Task: estimate the DFT-r2SCAN result for Ba2FeCu3As4 (space group P42/mcm).
Answer: enthalpy of formation -0.7 eV atom⁻¹

Task: estimate the r2SCAN+U+rVV10 result for BaCu₃O₄ (space group Cmmm).
Answer: enthalpy of formation -1.3 eV atom⁻¹

Experiment gives KNbO3 (orthorhombic perovskite, Amm2) a formation enthalpy of -1336 kJ/mol (powder, 298 K, oxide melt solution calorimetry with thermochemical cycle).
Q: What does DFT-PBEsol give for potassium niobate (space group P2₁/c)?
A: The enthalpy of formation is -2.6 eV atom⁻¹.

Task: estimate the r2SCAN+rVV10 result for Li₃In₃SiTe₄Se₄ (space group P4̄).
Answer: enthalpy of formation -0.8 eV atom⁻¹